DFT results

PBEsol predicts that InBiNa2Se4 [P2/m, monoclinic] has a transverse speed of sound in a polycrystal of 2.013 km/s and an elastic Debye temperature of 227.2 K.

DD-r2SCANH gives tetragonal GeO2 (strained +3% in shear between [001] and [100]) a calculated band gap of 4.7 eV. When unstrained GeO2 (rutile, P42/mnm) is measured, the band gap is 4.6 eV (single crystal, spectroscopic ellipsometry).

PBEsol gives InGa3N3Sb [Pm] (remark: without LO-TO splitting) a top optical phonon of 682 cm-1.

PBEsol gives ordered Sn0.4Si0.4Ge0.2 [R3m, rhombohedral] (uniaxial strain ∥ [0001]: -2.4%) a lowest optical phonon at the zone centre (negative if imaginary) of 33.98 cm⁻¹.

HSE06 predicts that Ba3CaTe4 [Cmmm] (-2% biaxial strain in the (001) plane) has a calculated smallest direct gap of 2.173 eV.

HSE06 predicts that PdYAs [F-43m, cubic] has an energy of formation of -1.3 eV/atom.

LDA predicts that LaAs2O4Br [P4/mmm, tetragonal] has an energy of formation of -2.0 eV/atom.

PBEsol predicts that W3FeV4 [Im-3m, cubic] has a density of states within about 0.4 eV of the Fermi level of 0.653 states/eV per atom, a shear modulus (Hill average) of 112.6 GPa, a Young's modulus (Hill average) of 295.2 GPa, a highest zone-centre vibration of the computed cell of 326.4 cm⁻¹, a Poisson's ratio (Hill average) of 0.311 and a longitudinal speed of sound in a polycrystal of 5.746 km/s.